Simulation summary

Task: estimate the rev-vdW-DF2 result for Ga3AlTeSe3 (space group P3m1) (at 4 GPa).
Answer: theoretical band gap 0.33 eV

Q: What does DFT (r2SCAN) give for Pb2HgSeTe2 (space group I4/mmm)?
A: The formation energy is -0.35 eV/atom.

Q: What does DFT (PBEsol) give for Fe6In2SnPb3 (space group Imm2) (at p = 9 GPa) (remark: not the ground state; doubtful: a reported test of magnetic order or of stability may not show what is said of it)?
A: The net magnetic moment is 0.84 μB/atom.

Q: What does BEEF-vdW give for Mo2ReSnS8 (space group Pmm2) (Pmm2 order with 57% unlike pairs)?
A: The density of states within about 0.4 eV of the Fermi level is 0.363 states/eV per atom.

Task: estimate the PET-OMat-S (machine-learned potential) result for Cu2CdSiTe4 (space group Ama2) (under +6.75% shear between [100] and [010]).
Answer: energy relative to the unstrained cell 5.610 meV/atom and shear stress 0.907 GPa

Task: estimate the TM result for MnPd3Co3Pt (space group P4mm) (in the unit cell of MnFe3Co3Pt).
Answer: net magnetic moment 1.21 μB/atom

Measurements on unstrained Cd5SeTe4 (alloy, F-43m) find a band gap of 1.43 eV (photoluminescence).
Q: What does PBE0@PBE give for Cd5SeTe4 (space group I-4) (+6.75% shear strain between [110] and [001])?
A: The theoretical band gap is 1.73 eV.

Q: What does hybrid DFT (HSE06) give for TiZr2C2 (space group Immm) (+1% (001) biaxial strain)?
A: The theoretical band gap is 0.00 eV.

Q: What does DFT (r2SCAN) give for wurtzite cadmium monosulfide (hexagonal wurtzite as starting point) (remark: doubtful: it includes the strain energy of another functional's geometry)?
A: The energy relative to the P3m1 structure is -2.35 meV/atom.

Task: estimate the WC result for KIn2TiCl6 (space group R3) (-3% axial strain in the [1-100] direction).
Answer: net magnetic moment 0.10 μB/atom

Task: estimate the mBJ result for PbTi2SnO6 (space group Fm-3m) (remark: doubtful).
Answer: mean electron effective mass 0.83 m_e

Q: What does rev-vdW-DF2 give for Ni2NbGe2 (space group I4/mmm)?
A: The theoretical band gap is 0.00 eV.